DFT results

We ran r²SCAN+U on tetragonal FeOCl [I4$_1$md] and found that its cell volume per atom is 16 Å³/atom. In experiments on FeOCl (Pmmn), the volume is 16.47 Å³/atom (diffraction).
When cubic Si$_2$O$_3$F$_2$ [I2$_1$3] is calculated with DFT (PBE), the cell volume per atom is 23 Å³/atom.
We ran r²SCAN+rVV10 on monoclinic SrHf$_2$O$_4$F$_2$ [P2$_1$/c] and found that its cell volume per atom is 13 Å³/atom.
When trigonal PbThI$_6$ [P$\bar{3}$1c] is calculated with r²SCAN+rVV10, the cell volume per atom is 44 Å³/atom.
We ran r²SCANh on rhombohedral NaBa$_3$BiO$_6$ [R$\bar{3}$c] and found that its cell volume per atom is 17 Å³/atom.
We ran r²SCAN+rVV10 on orthorhombic RbPbCl$_3$ [Cmcm] and found that its cell volume per atom is 31 Å³/atom.
When monoclinic LiNiO$_2$ [P2$_1$/c] is calculated with r²SCAN+U, the cell volume per atom is 8 Å³/atom.
When MgFe6P4 [P-6m2] is calculated with DFT (r2SCAN), the cell volume per atom is 12 Å³/atom.
We ran r²SCAN+rVV10 on rhombohedral Na$_2$Sr$_2$NF$_3$ [R$\bar{3}$m] and found that its cell volume per atom is 16 Å³/atom.
We ran DFT (PBE) on hexagonal UAuP [P6$_3$/mmc] and found that its cell volume per atom is 20 Å³/atom.
When monoclinic Cs$_3$BaF$_5$ [P2/m] is calculated with DFT (r2SCAN), the cell volume per atom is 26 Å³/atom.
We ran r²SCAN+rVV10 on triclinic LaAuO$_2$(SeO$_3$) [P$\bar{1}$] and found that its cell volume per atom is 16 Å³/atom.
When orthorhombic HoMn$_6$GaGe$_5$ [Cmm2] is calculated with DFT (r2SCAN), the cell volume per atom is 15 Å³/atom.
When orthorhombic YCo$_2$In [Pmma] (ISPIN = 1) is calculated with DFT (r2SCAN), the cell volume per atom is 17 Å³/atom.
When cubic Fe$_7$GaN$_2$ [Fm$\bar{3}$m] is calculated with DFT (r2SCAN), the cell volume per atom is 11 Å³/atom.
When hexagonal Ca$_5$Bi$_3$Br [P6$_3$/mcm] is calculated with DFT (r2SCAN), the cell volume per atom is 30 Å³/atom.
We ran DFT (r2SCAN) on tetragonal Ta$_3$Mn$_3$C [I4$_1$md] and found that its cell volume per atom is 14 Å³/atom.
We ran DFT (PBE) on Ba3Pb5 [Cmcm] and found that its cell volume per atom is 38 Å³/atom. In the lab, it shows a volume of 35.91 Å³/atom (diffraction).
When thortveitite-type Cd$_2$As$_2$O$_7$ is calculated with DFT (r2SCAN), the cell volume per atom is 14 Å³/atom. In the lab, Cd2As2O7 (C2/m) shows a volume of 13.55 Å³/atom (293 K, diffraction).
We ran r²SCAN+U on triclinic Hg$_2$FeWO$_6$ [P$\bar{1}$] and found that its cell volume per atom is 19 Å³/atom.
We ran DFT (r2SCAN) on rhombohedral Cs$_2$AgAlF$_6$ [R$\bar{3}$m] and found that its cell volume per atom is 17 Å³/atom.
We ran DFT (r2SCAN) on orthorhombic Ca$_2$FeCo$_2$Ge$_5$ [Ibam] and found that its cell volume per atom is 17 Å³/atom.
When Ca3Fe2O6 [I4/mmm] is calculated with r²SCAN+U, the cell volume per atom is 12 Å³/atom.
When cubic LiCu$_3$HfS$_4$ [P$\bar{4}$3m] is calculated with hybrid DFT (HSE06), the cell volume per atom is 20 Å³/atom.